First-principles data

According to PBE, BaTiO2Te (I4mm, no. 107) has a calculated band gap Eg of 0.00 eV.

At the PBE level, TmCoB4 (Pbam, no. 55) shows a ΔHf of -0.62 eV per atom.

At the HSE06 level, La2Ti2O7 (Cmc2_1, no. 36) (+2.4% shear strain between [010] and [100]) shows a calculated band gap Eg of 4.44 eV. Measurements on unstrained La2Ti2O7 (monoclinic perovskite, P21) find a band gap of 3.8 eV.

According to rev-vdW-DF2, Co2Cl3I3 (Amm2, no. 38) (remark: doubtful) has an average electron effective mass of 1.43 mₑ.

At the PBEsol level, ZnS (F-43m) (at 12 GPa) shows a density of 4.728 g/cm^3, a mean NN distance of 2.232 Å and a shortest Zn nearest-neighbor distance of 2.232 Å. Measurements on ZnS (β, F-43m) at ambient pressure find a density of 4.09 g/cm³ (300 K).

At the PET-OMAD-S (machine-learned potential) level, WMoSi4 (Cmmm, no. 65) shows a lowest Γ-point phonon frequency excluding acoustic modes (imaginary reported as negative) of 181.5 cm-1.

According to MACE-MPA-0 (machine-learned potential), Mg3Zn3Al4N8 (C2, no. 5) (+3% uniaxial strain along [010]) has an atomic volume of 11.5 Å³/atom.

According to PBEsol, HfGeSi2O8 (P1) has a ΔHf of -2.70 eV per atom.

At the PBE+D4 level, In (I4/mmm) (at 2 GPa) shows a density of electronic states g(E) within roughly 0.2 eV on either side of the Fermi level of 0.433 states/eV per atom, a ⟨vF⟩ of 15.36 10⁵ m/s, a Drude ħω_p (rms average over x, y and z) of 10.98 eV, a basal-plane Drude plasma energy ħω_p of 11.19 eV, an unscreened plasma frequency along c of 10.54 eV and an orientationally averaged ρλ figure of merit of 6.790 10⁻¹⁶ Ω m². Experiment gives In (I4/mmm) at ambient pressure a plasma energy of 10.9 eV (unrestricted Drude plus two-Lorentz fit).

At the LAK level, Pb4GeSn3 (P2, no. 3) (+1% uniaxial strain along [001]) shows a calculated band gap Eg of 0.00 eV.

At the PET-OMAD-S+D3(BJ) (machine-learned potential) level, Ge3Si3N8 (Pm, no. 6) (-3% uniaxial strain along [001], other dimensions held) shows a strain energy of 9.843 meV/atom and a uniaxial normal stress (compression negative) of -9.041 GPa.

At the PBE level, Zn2SSe (P-4m2) shows a calculated Eg^dir of 1.670 eV.